Experimentally, CdSiO3 (P21/c) has a volume of 12.62 Å³/atom (293 K, diffraction). Calculations on CdSiO3 (space group P21/c) with PET-OMat (a learned potential that was trained on PBE), at its own relaxed structure and not DFT's yield a volume of 13.3 Å³/atom.

With HSE06+D3, we obtain for GdRh2Si2 (space group I4/mmm) a volume of 15.6 Å³/atom.

Measurements on CaH2 (Pnma) find a volume of 12.25 Å³/atom (150 K, diffraction). With optB86b-vdW, we obtain for cotunnite-type calcium dihydride (space group Pnma) a volume of 11.6 Å³/atom.

When OsO4 (C2) is measured, the volume is 16.43 Å³/atom (diffraction). Calculations on OsO4 (space group C2/c) with r²SCAN+D3 yield a volume of 15.3 Å³/atom.

Experiment gives Fe2O3 (R-3c) a volume of 10.06 Å³/atom (diffraction). With revTPSS, we obtain for alpha-iron sesquioxide (space group R-3c) a volume of 9.9 Å³/atom.

Measurements on LaNi12B6 (Cmc21) find a volume of 10.37 Å³/atom (diffraction). With PBE+D3, we obtain for LaNi12B6 (space group Cmc21) a volume of 10.1 Å³/atom.

In the lab, Sc3In (P63/mmc) shows a volume of 23.13 Å³/atom (diffraction). Calculations on Ni3Sn-type Sc3In with revPBE+D3 yield a volume of 21.9 Å³/atom.

Experiment gives LaPt2 (Fd-3m) a volume of 19.43 Å³/atom (diffraction). With HSE06+D3, we obtain for C15 LaPt2 (space group Fd-3m) a volume of 18.8 Å³/atom.

With SCAN, we obtain for calcium tantalum oxynitride (CaTaO2N) (space group Pmc21) a volume of 12.2 Å³/atom.

Measurements on Zr5Pb3 (P63/mcm) find a volume of 23.04 Å³/atom (diffraction). Calculations on Zr5Pb3 (space group P63/mcm) with LAK yield a volume of 24.7 Å³/atom.

As measured, TaNi3 (Pmmn) has a volume of 12.34 Å³/atom (diffraction). Calculations on TaNi3 (space group P21/m) with LDA yield a volume of 11.6 Å³/atom.

When YPt3 (Pm-3m) is measured, the volume is 16.93 Å³/atom (diffraction). Calculations on AuCu3-type YPt3 with HSE06+D3 yield a volume of 16.2 Å³/atom.

Calculations on Na6Si3OS8 (space group P21/c) with HSE06 yield a volume of 22.4 Å³/atom.

Calculations on B2 PdAl (space group Pm-3m) with MS2 yield a volume of 14.1 Å³/atom.

In experiments on TiOBr (Pmmn), the volume is 18.77 Å³/atom (diffraction). With revTPSS, we obtain for titanium(III) oxybromide (TiOBr) (space group Pmmn) (remark: it relaxed far from the starting structure) a volume of 22.4 Å³/atom.

Experiment gives YH2 (Fm-3m) a volume of 12.02 Å³/atom (diffraction). With revPBE+D3, we obtain for fluorite-type yttrium(II) hydride a volume of 11.3 Å³/atom.